r2SCAN predicts that PdSn4 in Ccce, no. 68 has a volume of 24 Å³/atom. Measurements on it find a volume of 23.55 Å³/atom (diffraction). SevenNet-l3i5 (machine-learned potential) predicts that CrMnS2 in P4/mmm has an elastic constant C44 of 26.08 GPa, a Poisson's ratio (Hill average) of 0.300, a longitudinal speed of sound in a polycrystal of 5.269 km/s, a transverse speed of sound in a polycrystal of 2.817 km/s and an elastic Debye temperature of 370.6 K. MACE-MPA-0 (machine-learned potential) predicts that TaWMoN3 in P-6, no. 174 has an elastic constant C11 of 369.6 GPa, an elastic constant C12 of 369.5 GPa, an elastic constant C13 of 248.9 GPa, an elastic constant C33 of 560.7 GPa and an elastic constant C44 of 71.74 GPa. PBEsol predicts that Co4GeSi3 in R3, no. 146 (+1.2% [0001]/[11-20] shear strain) has an energy relative to the unstrained cell of 0.561 meV/atom and a shear stress of 1.369 GPa. PET-OMat-S (machine-learned potential) gives W2SiGe3 in Amm2, no. 38 a volume of 15 Å³/atom. PBE gives V2GeO in Cmmm, no. 65 a lowest optical phonon at the zone centre (negative if imaginary) of -178.7 cm⁻¹. r2SCAN gives NiAs2 in Fm-3m, no. 225 (remark: without LO-TO splitting) a top optical phonon of 166 cm-1. MACE-MPA-0 (machine-learned potential) predicts that wurtzite CdS in P63mc, no. 186 has a shear modulus (Hill average) of 14.73 GPa, a Young's modulus (Hill average) of 40.31 GPa, an elastic constant C11 of 70.68 GPa, an elastic constant C12 of 44.98 GPa, an elastic constant C13 of 35.35 GPa and an elastic constant C33 of 87.75 GPa. Measurements on CdS (P63mc) find a shear modulus of 15 GPa (hexagonal, polycrystal, 293 K), a Young's modulus of 41 GPa (polycrystal, 298 K), a C11 of 90.7 GPa, a C12 of 54 GPa (greenockite, single crystal, 298 K), a C13 of 51 GPa and a C33 of 93.8 GPa (hexagonal, class 6mm). PBEsol gives diamond-cubic Ge in Fd-3m a volume of 23 Å³/atom. As measured, it has a volume of 22.64 Å³/atom (298 K, diffraction). PBEsol gives Na3Ag2 in P4/mmm, no. 123 a density of states within about 0.2 eV of the Fermi level of 0.286 states/eV per atom. PBEsol predicts that Mg2CdZnO4 in P4mm (-0.8% uniaxial strain along [110]) has a volume of 11 Å³/atom. PBE gives ScCuO2 in P3m1 an energy of formation of -2.2 eV/atom. PBEsol gives YTaO4 in P-4m2, no. 115 a theoretical smallest direct gap of 2.753 eV. As measured, YTaO4 (C2/c) has an optical gap of 5.0 eV (single crystal, absorption edge from Tauc plots of polarized transmittance). PET-MAD-S 1.6 (machine-learned potential) gives MgAg2 in Immm, no. 71 (under uniaxial strain of -2.25% in the [001] direction) an energy relative to the unstrained cell of 1.450 meV/atom and a uniaxial stress, positive in tension of -1.221 GPa. PBE predicts that A15 V3Sn in Pm-3n, no. 223 (+1.5% equibiaxial strain in (001)) has a volume of 15 Å³/atom. Experimentally, unstrained V3Sn (Pm-3n) has a volume of 15.23 Å³/atom (diffraction). PET-OMAD-S (machine-learned potential) gives MgZnSn2O6 in Pm (+1% uniaxial strain along [010]) a volume of 12 Å³/atom.